{"compound": "TlTaS3", "space_group": "Pnma", "system": "(010) surface, 5.3 Å film", "method": "LAK", "valence band maximum below the vacuum level [eV]": 6.6}
{"compound": "MgHgSeTe(11-20) slab", "space_group": "R3m", "system": "6.7-Å-thick slab", "method": "PBE+D3(BJ)", "EA [eV]": 3.6}
{"compound": "Fe2PCl", "space_group": "P4mm", "method": "r²SCAN+rVV10", "remark": "doubtful", "enthalpy of formation [eV per atom]": 0.1}
{"compound": "low cristobalite (SiO2)", "system": "(100)-oriented surface, 7.5-Å-thick slab", "method": "HSE06@PBE", "valence band maximum below the vacuum level [eV]": 9.4, "experimental value": "SiO2 (amorphous): ionisation energy 9.4 eV"}
{"compound": "Al3InN4", "space_group": "Pm-3m", "system": "C substituting for N (next to 6 Al), 12.5% C", "method": "DFT-PBE", "remark": "doubtful: the moment doesn't fit the electron count, so bands are partly filled on this k-mesh", "cell spin magnetic moment [μ_B]": 0.728, "maximum local spin moment [μ_B]": 0.157}
{"compound": "Bi2Sb2Se3Te3", "space_group": "Cm", "method": "SevenNet-l3i5+D3(BJ) (machine-learned potential)", "lowest zone-centre optic mode frequency (negative when imaginary) [cm^-1]": 35.37}
{"compound": "Ba2GeSe2Te2", "space_group": "P21/m", "system": "Bi dopant on a Te site (BiTe) (site 2 of 2), sublattice concentration 1/8", "method": "MACE-MPA-0 (machine-learned potential)", "ΔE_sub [eV]": 1.4}
{"compound": "Al2InP3", "space_group": "P3m1", "system": "neutral Al antisite on the P site (AlP) (next to 1 Al and 3 In), 24-atom supercell", "method": "PBE+D3", "remark": "doubtful", "cell spin magnetic moment [μ_B]": 0.004}
{"compound": "corundum-type In2O3(0001) slab", "space_group": "R-3c", "system": "9.7-Å-thick slab", "method": "DFT (LDA)", "surface energy [J m⁻²]": 1.4}
{"compound": "ZnMg2O3", "system": "thin (001)-oriented layer, t_film ≈ 9 Å, surface ∥ parent {110}_cubic", "method": "hybrid DFT (HSE06)", "valence band maximum below the vacuum level [eV]": 5.5}
{"compound": "In3ScO6", "space_group": "R3", "system": "Hg dopant on an In site (HgIn) (site 2 of 3), sublattice concentration 1/12", "method": "DFT-PBEsol", "lattice constant a [Å]": 5.481, "c-axis length [Å]": 14.53, "average bond length at the dopant site (6 nearest neighbors) [Å]": 2.302, "relative change in volume per atom [%]": 0.943}
{"compound": "ordered Hf0.5Ti0.5N(100) slab", "space_group": "P4/nmm", "system": "6.3-Å-thick slab", "method": "DFT-PBE", "work function φ [eV]": 3.4}
{"compound": "PtTe(10-11) slab", "space_group": "R-3m", "system": "6.8-Å-thick slab", "method": "DFT-PBEsol", "average nearest-neighbor distance [Å]": 2.586, "z_max − z_min of the slab's atomic positions [Å]": 4.889, "shortest interatomic contact [Å]": 2.547}
{"compound": "α-PbO2-type GeO2", "system": "N dopant on an O site (NO), sublattice concentration 1/16", "method": "DFT (r2SCAN)", "cell spin magnetic moment [μ_B]": 0.999}
{"compound": "TaSTe", "space_group": "R3m", "system": "sheet, 2 layers", "method": "DFT (LDA)", "remark": "doubtful", "work function φ [eV]": 5.1}
{"compound": "CrCaF4", "space_group": "I4/mcm", "system": "neutral vacancy on the F sublattice (VF), vs. pure elements, 24 atoms/cell", "method": "DFT (LDA)", "remark": "doubtful: it includes the strain energy of another functional's geometry", "formation energy E_f [eV]": 6.1}
{"compound": "Ga5InSe6", "space_group": "Cm", "system": "two-dimensional (2D) nanosheet, 1 layer thick", "method": "HSE06@PBE", "remark": "doubtful", "EA [eV]": 3.5}
{"compound": "orthorhombic IrSi(100) slab", "system": "5.6-Å-thick slab", "method": "DFT-PBEsol", "work function φ [eV]": 5.2, "experimental value": "IrSi (Pnma): work function 5.08 eV (photoemission in UHV)"}
{"compound": "Ti2PbCaO6", "space_group": "P4mm", "method": "DFT-PBEsol", "remark": "doubtful", "c-axis length [Å]": 8.174}
{"compound": "Ga6TeSe5", "space_group": "Cm", "method": "HSE06@PBE", "theoretical band gap [eV]": 1.5}
{"compound": "SrPbNb2O6", "space_group": "P4/mmm", "system": "In substituting for Pb, 1 in 4", "method": "RPBE", "remark": "doubtful: it includes the strain energy of another functional's geometry", "ΔE_sub [eV]": -0.8}
{"compound": "In2Al3As5", "space_group": "Imm2", "method": "DFT-PBEsol", "remark": "doubtful", "mean high-frequency relative permittivity": 11.55, "long-wavelength refractive index n∞ averaged over polarisation directions": 3.398}
{"compound": "mitrofanovite Pt3Te4(10-11) slab", "system": "10.3-Å-thick slab", "method": "DFT-PBEsol", "work function φ [eV]": 4.8}
{"compound": "GeCSi10", "space_group": "Cm", "method": "DFT (LDA)", "theoretical density [g/cm³]": 2.807, "average nearest-neighbor distance [Å]": 2.190, "lattice constant a [Å]": 13.79, "lattice parameter b [Å]": 3.687, "c-axis length [Å]": 8.865, "lattice parameter β (conventional cell) [°]": 106.3}